K2Cr3Cl2F6 (P21/c): theory against experiment

### Volume
| source | value | notes |
|---|---|---|
| r2SCAN+U | 17.65 Å³/atom | calculated |
| expt. | 17.41 Å³/atom | 293 K, diffraction |